Computed values

Calculations on C₇H₇IN₂S (P1̄) (at 2 GPa) with DFT-LDA yield an electron effective mass m* of 2.72 m_e.
With rMS-RPBEl, we obtain for MnN₂Se₂ (C2/m) (spins parallel) a theoretical energy gap of 0.00 eV.
Calculations on Si2CAs4 (Aea2) with HSEsol yield a theoretical energy gap of 0.32 eV.
With HSE06+BSE, we obtain for Lu₂Si₂S₇ (C2/m) an index of refraction at 589 nm (excitons included) of 2.647.
With evGW0@r2SCAN, we obtain for C₆H₁₀O₆ (C2) (at 2 GPa) a theoretical lowest direct bandgap of 8.361 eV.
With HSE06 hybrid DFT, we obtain for Cd2Mn2SeTe3 (P3m1) (on the lattice of Cd2Zn2SeTe3) a theoretical energy gap of 1.47 eV.
With MS-B86bl, we obtain for Hf₂TaTiCr₈ (P4̄m2) an average volume per atom of 13.9 Å^3/atom.
With DFT (PBEsol), we obtain for La₂Ir₄GaSi₃ (P4̄m2) an average volume per atom of 17.5 Å^3/atom.
When CrO3 (Ama2) is measured, the volume is 14.71 Å³/atom (diffraction). Calculations on CrO₃ (chromium trioxide) (Pm3̄m) with r2SCAN meta-GGA (remark: not the ground state; doubtful) yield an average volume per atom of 8.6 Å^3/atom.
With HSEsol, we obtain for Ti₆C₃S₂ (C2/m) (-2% biaxial strain in the (100) plane) a theoretical energy gap of 0.00 eV.
With BEEF-vdW, we obtain for Zr₂Ru₃IrSi₂Ge (Amm2) an average volume per atom of 15.5 Å^3/atom.
Calculations on InPbSb (Cm) with r2SCAN meta-GGA yield a DOS within ~0.4 eV of EF of 0.441 states/eV per atom.
Calculations on LaMn2SiN (Cmcm) (+0.75% uniaxial strain along [100]) with HSE06 hybrid DFT yield a largest atomic spin magnetic moment of 3.917 μ_B.
With vdW-DF3-opt2, we obtain for Pd₇Cu (I4/mmm) (on the lattice of Ag7Cu) a DOS within ~0.2 eV of EF of 1.872 states/eV per atom.
Calculations on In₂ZrSnF₁₀ (C2/m) with r2SCAN meta-GGA (remark: doubtful: it includes the strain energy of another functional's geometry) yield a heat of formation of -2.89 eV atom⁻¹.
With DD-RSH-CAM, we obtain for CuC4N6 (P42/mnm) (on the lattice of MnC4N6) a theoretical energy gap of 7.04 eV.